LAK run on monoclinic Ag2CO3, under 2.5 GPa finished: calculated minimum direct energy gap = 1.767 eV
GW (G₀W₀@r²SCAN) run on 2H-WSe2 (space group P63/mmc) finished: calculated minimum direct energy gap = 1.978 eV; vs experiment: smallest direct gap 1.69 eV (as the energy of the A exciton, extrapolated to 0 K, by reflectance contrast spectroscopy, on a flake 20 nm thick)
HSE06 run on Zn2GeO4 (space group No. 55) finished: calculated minimum direct energy gap = 3.492 eV; vs experiment: Zn2GeO4 (R-3): band gap 4.68 eV
LDA run on Mg3HgS4 (space group No. 65) finished: calculated minimum direct energy gap = 0.272 eV
HSE06 run on Ca2MgS3 (space group Immm) finished: calculated minimum direct energy gap = 4.268 eV
optPBE-vdW run on HfTiSn2C4 (space group No. 156) finished: calculated minimum direct energy gap = 1.225 eV
r2SCAN run on SrCaS2 (space group P4/mmm), -1.5% biaxial strain in the (001) plane finished: calculated minimum direct energy gap = 2.785 eV
r²SCAN+rVV10 run on MgZnIn4O8 (space group No. 216), uniaxial [111] strain of -2.25%, laterally clamped finished: calculated minimum direct energy gap = 2.336 eV
r²SCANh run on MgSnP2 (space group I-42d) finished: calculated minimum direct energy gap = 2.249 eV
HSE06 run on Mg6GeO8 (space group Fm-3m), -4.5% biaxial strain in the (001) plane, other dimensions held finished: calculated minimum direct energy gap = 6.799 eV
GW (G₀W₀@r²SCAN) run on K2MgCdSb2 (space group No. 115) finished: calculated minimum direct energy gap = 1.294 eV
LDA run on ZrRuAl2 (space group No. 216) finished: calculated minimum direct energy gap = 0.314 eV
HSE12 run on BiSbSeTe2 (space group No. 10), +1.5% uniaxial deformation along [010] finished: calculated minimum direct energy gap = 0.583 eV
LAK run on Zn5SeTe4 (space group No. 44) finished: calculated minimum direct energy gap = 1.858 eV
rVV10 run on BrCl (space group No. 63), -1% biaxial strain parallel to (100) (remark: doubtful: it relaxed to a cell whose proportions differ from the given one's by over 8%) finished: calculated minimum direct energy gap = 1.605 eV
DD-r²SCANH run on ZnO, +1.6% biaxial strain parallel to (10-10) finished: calculated minimum direct energy gap = 2.605 eV; vs experiment: unstrained ZnO (P63mc): band gap 3.37 eV (300 K)